Simulation summary

1. dissociation of adsorbed MoBr4 into adsorbed MoBr3 and Br on N-precovered Mo(110) (8.0 N atoms per nm²), 1.12 nm² cell: RPBE//rev-vdW-DF2 (remark: the saddle has no imaginary mode on a rigid slab; the layer rearranges into a higher form than its reference, and a lower one may exist) transition-state energy relative to the gas-phase reactant -0.49 eV
2. La/Ti co-doped Hf0.5Zr0.5O2 (6.25/3.12 cat.%, antipolar o-phase, Pbca) with 1.56% of its O sites vacant for charge balance, stress-free, one quasi-random Zr15Hf14La2TiO63 cell: DFT (LDA) (remark: not checked against measurements) relative energy with respect to the ferroelectric Pca2_1 phase -10.6 meV per formula unit
3. Ruddlesden–Popper Ti2Sr3O7 (I4/mmm, No. 139): HSE06 on r²SCAN+rVV10 geometries calculated band gap E_g 3.47 eV; vs observed: band gap = 3.14 eV (powder, UV-visible diffuse reflectance)
4. InGaZnO4 quenched into the amorphous state at 3 K ps⁻¹, O atom (bonded to 1 In, 1 Ga and 2 Zn; to 1 Ga and 2 Zn without the defect; 3.00 Å from the defect) at an O vacancy (charge 0; the missing O was bonded to 2 Ga and 2 Zn; nearest metals Ga at 1.5 Å, Zn at 1.8 Å, Zn at 1.9 Å, Ga at 2.4 Å and Zn at 3.5 Å): DFT (r2SCAN) (remark: not checked against measurements; a learned potential made the glass; with the core hole its sign may differ) initial-state ΔBE(O 1s) vs. the O mean in the defect-free film -0.22 eV, O 1s BE shift (initial state only, same atom, defective minus pristine) 0.13 eV
5. α-cristobalite SiO2(101) surface with 4.9 NH2 groups per nm², surface N atom (bonded to 2 H and Si; level with the surface's top heavy atom; one of 4 alike): PBEsol ΔSCF on r²SCAN+rVV10 geometries (remark: its lab check passed, but had no case like this; one of several forms of this termination; the surface is metastable, as it has a lower form) N 1s core-electron binding energy (CEBE) relative to vacuum after calibration to a single measured line 403.11 eV
6. nickel monoaluminide (NiAl) (Pm-3m, No. 221), missing Al atom (v_Al): r²SCAN + dilute-defect thermodynamics (remark: this method missed its lab check on diffusion in compounds) apparent defect formation energy at 300 °C, stoichiometric composition 1.80 eV, apparent defect formation energy at 300 °C, 0.2 at.% excess Al 2.48 eV, apparent defect formation energy at 300 °C, 0.2 at.% excess Ni 1.45 eV
7. monoclinic ZrO2(010) between TiN(001) electrodes with 5.5 more O per nm², O atom (bonded to 1 Ti at 1.98 Å and 2 Zr at 2.04 to 2.17 Å; 2.5 Å from the defect's centre; 1.9 Å into the monoclinic ZrO2(010) from the electrode's outer plane) at an O vacancy (2.0 Å into the monoclinic ZrO2(010) from the electrode's outer plane) in a stack: DFT (r2SCAN) (remark: one small model of the interface; includes a wider rearrangement of the stack; atoms move off their sites; the defect has rebonded away from its first site) ground-state net Bader charge on the oxygen atom -1.31 e, number of electrons gained by the core-ionized atom in bands within ~1 eV of E_F 0.00
8. (0001) surface of fluorinated α-Al2O3, 15.3 F atoms/nm², ligand transfer F* + NbCl5 → Cl* + NbFCl4, which hands Cl to a top Al atom (originally bonded to 3 O and 3 F), 1.37 nm² cell: rev-vdW-DF2//r²SCAN+rVV10 (remark: r2SCAN+rVV10 missed its lab check on barriers; a surface atom is also pulled from its site; the product has a lower form; the products lie above the transition state; the saddle covers only part of the step) largest cumulative energy rise from any state to a later one on the reaction and desorption pathway 2.58 eV
9. gas-phase reaction BCl3(py) → BCl3 + pyridine, py: pyridine: CCSD(T)//PBE0-D3(BJ) bond strength as the dissociation enthalpy at T = 298 K 113.3 kJ/mol
10. the gas-phase dissociative ionization e⁻ + InMe3(PMe3) → InMe3⁺ + PMe3 + 2 e⁻: r²SCAN-D4//ωB97X-D3(BJ) (remark: not checked against measurements) 0 K thermochemical threshold energy 8.53 eV
11. amorphous In-Zn-O with In:Zn = 1:2, In atom (neighbours O at 2.06, 2.11, 2.14, 2.17 and 2.20 Å; nearest metal Zn at 2.99 Å; 2.36 Å from the defect) at an O vacancy (charge +2; the missing O was bonded to 3 In and 2 Zn; nearest metals Zn at 2.2 Å, In at 2.4 Å, In at 2.4 Å, Zn at 2.4 Å and In at 2.6 Å): DFT (r2SCAN) (remark: such values missed their lab check, which had only other elements; a learned potential made the glass) ¹¹⁵In C_Q 232 MHz, quadrupolar asymmetry parameter η_Q 0.84
12. Cl-loss channel forming FeOCl⁻ in DEA to gaseous FeOCl2: r²SCAN-D4//ωB97X-D3(BJ) (remark: not checked against measurements) 0 K thermochemical threshold energy 0.45 eV
13. fivefold-coordinated site on ScF3(100), reaction ScI2* + F* + SiI4(g) → ScI3* + SiFI3(g) at a top Sc atom (originally bonded to 5 F), 1.62 nm² cell: ωB97M-V//r²SCAN+rVV10 (remark: not checked against measurements; a state may be metastable) ligand uptake energy (negative = exothermic) 0.68 eV
14. (0001)-oriented wurtzite GaN between short-circuited nitrogen-terminated HfN(111) electrodes, 8 cation planes thick, rock-salt HfN strained to fit the film, abrupt single-domain model: LDA on r²SCAN+rVV10 geometries (remark: the same calculation in HSE06 missed its lab check; an electrode reconstructed; sensitive to the k-mesh; a band edge is near the Fermi level in r2SCAN+rVV10, so carriers may spill into the film; in GaN, electron barriers came out too high and hole barriers too low) Schottky barrier for electrons Φ_Bn (P away from the contact) 0.10 eV, electron injection barrier at the electrode to which the polarization points 0.43 eV, p-type Schottky barrier with polarisation pointing away from the interface 1.86 eV, Schottky barrier for holes Φ_Bp (P toward the contact) 1.53 eV
15. otherwise H-covered Si(001)-2×1, reaction Cl* + H* → HCl(g) (recombinative desorption) with one atom from each of two neighbouring top atoms that aren't dimerised (SiH-Cl and GeH-H), 2.36 nm² cell: r²SCAN+rVV10 (remark: not checked against measurements) reaction energy to the separated products 0.79 eV, reaction energy ΔE before by-product desorption, products adsorbed 0.65 eV, desorption energy of the gaseous product 0.14 eV
16. amorphous mixed oxide of indium, gallium and zinc in the atomic proportions 5:1:6, O atom (neighbours Zn at 1.94 Å (which has 5 O), In at 2.04 Å (6 O), In at 2.18 Å (4 O); 3.98 Å from the defect) at an O vacancy (charge 0; the missing O was bonded to 2 In, 1 Ga and 1 Zn; nearest metals Ga at 1.6 Å, In at 1.8 Å, Zn at 2.3 Å, In at 2.7 Å and In at 3.5 Å): r²SCAN ΔSCF (remark: not checked against measurements; a learned potential made the glass) XPS chemical shift ΔE_b of the O 1s level relative to its mean in the defect-free film -0.35 eV
17. deposition of solid Ir from gaseous IrF6 and CH3CH(CH3)OH by IrF6 + 3 CH3CH(CH3)OH → Ir + 3 CH3C(CH2)OH + 6 HF, with all other species gaseous: RPBE//rev-vdW-DF2 (remark: this method missed its lab check, putting depositions too far uphill) reaction energy (electronic) -2.58 eV, reaction free energy at 200 °C with each gas at 1 bar -6.38 eV, reaction free energy at 300 °C with each gas at 1 bar -7.10 eV, reaction free energy at 400 °C with each gas at 1 bar -7.83 eV
18. ScAl7N8 (Cm), Be on Sc's site, an ordered alloy, in the growth that favours it most, with chemical potentials relative to the elements of -1.33 eV for Be and -3.33 eV for Sc: r²SCAN with HSE06 band edges + a polaron self-interaction correction (remark: the host itself is unstable; the chemical potentials are unsure; not checked against measurements) formation energy E_f of the defect with charge 0 for a Fermi level at the top of the valence band 0.90 eV
19. MnP-type nickel monosilicide, In-on-Ni substitution (In_Ni): DFT (r2SCAN) (remark: not checked against measurements) lowest principal value of the force dipole tensor (positive when it dilates the crystal) 13.8 eV, second-largest principal component of the elastic dipole tensor (positive if the defect expands the lattice) 19.5 eV, elastic dipole tensor, max. principal value (> 0 for expansion) 20.4 eV
20. transition state of the gas-phase abstraction reaction between In(CH3)3 and CH3 to give In(CH2)(CH3)2 and CH4, doublet path: ωB97X-D3(BJ) interatomic distance R(C-H) of the cleaving bond 1.30 Å, MBO of the breaking C–H bond 0.56, C···H separation in the nascent bond 1.40 Å, C–H Mayer bond order (forming bond) 0.49
21. β-Si3N4(0001) with 6.0 Si-H and 6.0 NH per nm², reaction Si-H* + HfCl4 → Si-Cl* + HfHCl3, 1.50 nm² cell: rev-vdW-DF2//r²SCAN+rVV10 (remark: not checked against measurements) final-state energy with products adsorbed, relative to reactants at infinite separation 0.42 eV, energy of the separated products relative to the separated reactants 1.03 eV, desorption energy of the gaseous by-product 0.61 eV
22. clean W(110), reaction HfCp(NMe2)3 → C11H22HfN3* + H* (by C-H scission; HfCp(NMe2)3 = (cyclopentadienyl)tris(dimethylamido)hafnium) at a full inhibitor layer of octylphosphonic acid (bound by OctPO3H2 → PC8H18O3* + ½ H2; 5.4 per nm²), less one molecule per cell,, 1.48 nm² cell: rev-vdW-DF2//r²SCAN+rVV10 (remark: not checked against measurements; a surface atom is drawn up, over an unknown barrier; from a constrained structure, not a true saddle; the reference layer relaxed to a lower form) ΔE_TS (vs. separated reactants) 8.19 eV, activation barrier relative to the adsorbed state 8.81 eV, change in transition-state energy due to the inhibitor (inhibited − uninhibited, most favorable site on each) 10.86 eV
23. Ru(0001) with a quarter monolayer of atomic oxygen adsorbed at hcp hollows in a (2×2) arrangement, adsorbed product of the step SiMe3(NMe2) → SiMe3* + NMe2*, coverage 0.99 per nm²: r²SCAN on r²SCAN+rVV10 geometries (remark: the product may have lower forms) post-adsorption work function φ 3.98 eV
24. splitting of AuI(g) into atomic gold and atomic iodine: CCSD(T)//ωB97X-D3(BJ) (remark: not checked against measurements; includes a large, rough spin-orbit shift) bond dissociation energy at 0 K 2.31 eV
25. gas-phase dissociative electron attachment e⁻ + WMe5 → WMe4⁻ + CH3: B2GP-PLYP-D3(BJ)//ωB97X-D3(BJ) (remark: not checked against measurements) 0 K thermochemical threshold energy 1.64 eV
26. gas-phase reaction BCpCl2 → BCl2 + Cp: PBE0-D3(BJ) (remark: not checked against measurements) bond strength as the dissociation enthalpy at T = 298 K 346.9 kJ/mol, ΔS_rxn at 298 K and 1 bar 184 J/(mol K)
27. Al2Mg (I4_1/amd, No. 141), (001) top surface, current in that plane and perpendicular to [100], single crystal with fully diffuse surfaces: r²SCAN + a Boltzmann size-effect model (remark: not checked against measurements; its bulk resistivity comes from a calculation that missed its lab check) 295 K resistivity of a square nanowire, 5 nm × 5 nm cross-section 18.7 uOhm cm, 295 K resistivity of a square nanowire, 10 nm × 10 nm cross-section 12.0 uOhm cm, 295 K resistivity of a square nanowire, 20 nm × 20 nm cross-section 8.61 uOhm cm
28. the gas-phase dissociation IF6 → IF5 + F: PBE0-D3(BJ)//ωB97X-D3(BJ) (remark: not checked against measurements) bond dissociation energy at 0 K 1.14 eV
29. F-terminated m-HfO2(-111) (18.3 F nm⁻²), I atom (in HfI3; bonded to Hf; one of 3 alike) of reacted HfI4 (split into HfI3 (on F) and I (on Hf)), coverage 0.76 per nm²: HSE06 ΔSCF on r²SCAN+rVV10 geometries (remark: its lab check passed, but had no case like this; the surface is metastable, as it has a lower form; other products may be lower) I 3d5/2 core ionization energy (relative to the vacuum level of the surface with no adsorbate, calibrated using one experimental peak) 625.14 eV
30. gas-phase negative-ion formation process MoO + e⁻ → O⁻ + Mo: ωB97M-V//ωB97X-D3(BJ) (remark: not checked against measurements) 0 K thermochemical threshold energy 3.70 eV
31. F adsorbed on clean Ge(100)-p(2×2) with tilted dimers, 3.1 atoms/nm², removal of one surface atom as GeF2(g), 1.28 nm² cell: RPBE//r²SCAN+rVV10 (remark: not checked against measurements; an upper bound) E_rem, lowest value among the sites found, any ligands sourced from the surface 1.76 eV
32. the gas-phase dissociation SiMe(NCO) → Si(NCO) + CH3: B2GP-PLYP-D3(BJ)//ωB97X-D3(BJ) (remark: not checked against measurements) bond dissociation energy at 0 K 3.04 eV